Co2Fe3 (space group C2/m, No. 12) by MEAM (force field) => Hill-averaged shear modulus GH 68.01 GPa, modulus of elasticity (Hill average) 183.3 GPa, ν_VRH 0.348, polycrystalline longitudinal sound velocity 5.946 km/s, polycrystalline transverse sound velocity 2.874 km/s, θD^el 425.9 K
ordered Ba0.5Sr0.5FeC3 (space group Fm-3m, No. 225), on the lattice of BaSrFe2O6 by r²SCAN => net magnetization 0.7 μB/atom
delafossite CuInO2, +1.2% shear strain between [11-20] and [1-100] by HISS (remark: without LO-TO splitting) => highest Γ-point phonon frequency 705 cm-1; vs measured: unstrained CuInO2 (3-layer polytype, R-3m): highest zone-centre phonon 678 cm⁻¹ (powder, Raman)
TaFeRh2 (space group P4/mmm, No. 123) by LDA => net magnetization 0.3 μB/atom
S (space group P3_221, No. 154) by r²SCAN+D3(BJ) => V/N 24 Å3/atom; vs measured: S (Fddd): volume 25.76 Å³/atom (298 K, diffraction)
ScInAl2N4 (space group P2/m) by PET-MAD-S 1.6 (machine-learned potential) => Hill-averaged shear modulus GH 155.5 GPa, modulus of elasticity (Hill average) 379.7 GPa, ν_VRH 0.221, polycrystalline longitudinal sound velocity 8.820 km/s, polycrystalline transverse sound velocity 5.280 km/s, θD^el 806.3 K
CaGeN (space group P4/nmm, No. 129) by SOGGA (remark: doubtful) => (ρλ)_c 104.4 10⁻¹⁶ Ω m²
PbSe2 (space group Fd-3m, No. 227) by r²SCAN => V/N 30 Å3/atom
RuPt5 (space group C2/m, No. 12) by PBEsol => mean density of states in a window of roughly ±0.2 eV centred on EF 1.413 states/eV per atom, Hill-averaged shear modulus GH 105.3 GPa, modulus of elasticity (Hill average) 282.6 GPa, ν_VRH 0.342, polycrystalline longitudinal sound velocity 4.655 km/s, polycrystalline transverse sound velocity 2.283 km/s
Rb2GeF4Br2 (space group I4/mmm, No. 139) by PBEsol => formation energy -2.3 eV atom⁻¹
Ru3Al5 (space group P-6m2, No. 187) by HSE06 (remark: without LO-TO splitting) => highest Γ-point phonon frequency 417 cm-1
Zn3Sn2SiP6 (space group C2, No. 5) by PET-OMat-S (machine-learned potential) => V/N 22 Å3/atom